- (010) orthorhombic CdHgZnS3 surface [Imm2], 4.0 Å film: PBE+D3(BJ) calculated smallest direct gap 1.935 eV
- rhombohedral In4Te3 [R-3m], In_Te× center (site 2 of 2), 28-atom cell, Te-rich: PET-MAD-S 1.6 (machine-learned potential) formation energy 1.68 eV
- orthorhombic V2AlO4 [Imma], Mn_V center (6-fold site), 1 in 8: HSE06 net spin moment of the cell 22 μB, largest spin moment on one atom 4.521 μB
- TiSnSe4 [P2/m]: optB88-vdW density of states within about 0.2 eV of the Fermi level 0.299 states/eV per atom
- (11-20) trigonal NbMoCN surface [P3m1], 4.4 Å film: r²SCAN density of states within about 0.2 eV of the Fermi level 0.390 states/eV per atom
- (001) orthorhombic VW2Si6 surface [Fmmm], 20.4 Å film: PBE surface energy 2.26 J/m²
- (110) zinc-blende GaN surface [F-43m], 11.0 Å film: LDA mean distance to the nearest neighbour 1.896 Å, distance between the film's outermost nuclei 9.506 Å, shortest distance between two atoms 1.826 Å
- tetragonal ordered W0.5Mo0.5VO5 [P-4], atomically thin sheet, 2 layers: vdW-DF-C09 work function 5.60 eV
- hexagonal LiHg3 [P63/mmc], Mg_Li center, under +1.2% of biaxial strain in the (0001) plane, 16.7% Mg: PBEsol lattice constant a 6.318 Å, lattice constant c 4.746 Å, mean distance from the doped site to its 12 nearest neighbours 3.089 Å, change in volume per atom 0.703 %
- half-Heusler NbCoSb: rev-vdW-DF2 density of states within about 0.4 eV of the Fermi level 1.255 states/eV per atom
- rhombohedral Hf2Ti2C3N [R-3m], C_i× center, 32-atom cell: PBEsol density of states within about 0.4 eV of the Fermi level 0.218 states/eV per atom
- monoclinic ordered Hg0.125Zn0.875Se0.5S0.5 [Pm]: SevenNet-l3i5 (machine-learned potential) bulk modulus 60 GPa
- (010) orthorhombic Al3NPAs surface [Imm2], 3.7 Å film: PBEsol surface energy 0.75 J/m²
- monoclinic CrBr2 [C2/m]: LDA (remark: not the ground state) largest spin moment on one atom 3.904 μB
- CsCl-type CaTl [Pm-3m], neutral Tl vacancy, 32-atom cell, Tl-rich: r²SCAN (remark: doubtful) formation energy 1.04 eV
- (11-20) trigonal SiC2 surface [P-3m1], 7.3 Å film: PBEsol mean distance to the nearest neighbour 1.595 Å, distance between the film's outermost nuclei 5.952 Å, shortest distance between two atoms 1.393 Å
- (100) orthorhombic Mn2InB2 surface [Cmmm], 7.2 Å film: PBEsol (remark: doubtful) surface energy 2.89 J/m²
- altaite (PbTe), (001)-oriented surface, 13.1 Å film: HSE06 calculated smallest direct gap 1.626 eV [expt.: bulk PbTe (rocksalt, Fm-3m): smallest direct gap = 0.32 eV (300 K)]
- monoclinic LaTaO4 [P2/c]: r²SCAN volume 13.8 Å³ per atom [expt.: LaTaO4 (Cmc21): volume = 13.72 Å³/atom (diffraction)]
- Sc3Cd [P63/mmc], (0001) surface, 7.8 Å film: WC density of states within about 0.2 eV of the Fermi level 2.030 states/eV per atom
- (110) cubic Fe3Al surface [Fm-3m], 6.0 Å film: LDA net magnetic moment 1.65 μB per atom
- cubic Tl3VSe4 [I-43m]: PBEsol lattice constant a 7.648 Å, density 7.274 g/cm³, mean distance to the nearest neighbour 2.593 Å, mean distance from Se to its nearest neighbour 2.274 Å
- (0001) C40 TaSi2 surface [P6422], 4.4 Å film: r²SCAN (remark: doubtful: it includes the strain energy of another functional's geometry) surface energy 2.31 J/m²
- Pb2SSe [R3m], (11-20) surface, 4.2 Å film: HSE06@PBE ionization potential 5.20 eV